Fe3NiB2 (Fmm2) | PET-OMat-S (machine-learned potential) | V/N 9.0 Å³/atom
orthorhombic MoWGeSi3 (Amm2) | DFT (PBE) | V/N 14.1 Å³/atom
2H-SiC (P63mc) | DFT (PBEsol) | V/N 10.4 Å³/atom; vs measured: volume 10.34 Å³/atom (diffraction)
orthorhombic ScCu (Cmcm) | DFT (PBEsol) | V/N 17.1 Å³/atom; vs measured: ScCu (Pm-3m): volume 17.26 Å³/atom (diffraction)
cubic AlN (Fm-3m) | DFT (PBE) | V/N 8.4 Å³/atom; vs measured: AlN (P63mc): volume 10.43 Å³/atom (diffraction)
Ni3Sn-type LaAl3 (P63/mmc) | SevenNet-l3i5 (machine-learned potential) | V/N 22.3 Å³/atom
B1 MgTe | PET-OMAD-S (machine-learned potential) | V/N 25.7 Å³/atom; vs measured: MgTe (P63mc): volume 32.42 Å³/atom (diffraction)
orthorhombic NiPtSi2 (Pmn2_1) | PET-OMAD-S (machine-learned potential) | V/N 13.4 Å³/atom
NaCl-type AgI | DFT (PBEsol) | V/N 26.8 Å³/atom; vs measured: AgI (P6mm): volume 34.45 Å³/atom (diffraction)
monoclinic Cu3Ni2 (C2/m) | DFT (PBE) | V/N 11.4 Å³/atom
tetragonal BNbO4 (I4_1/amd) | DFT (PBE) | V/N 9.1 Å³/atom; vs measured: volume 8.81 Å³/atom (diffraction)
TlAlPAs (P3m1) | DFT (PBEsol) | V/N 24.9 Å³/atom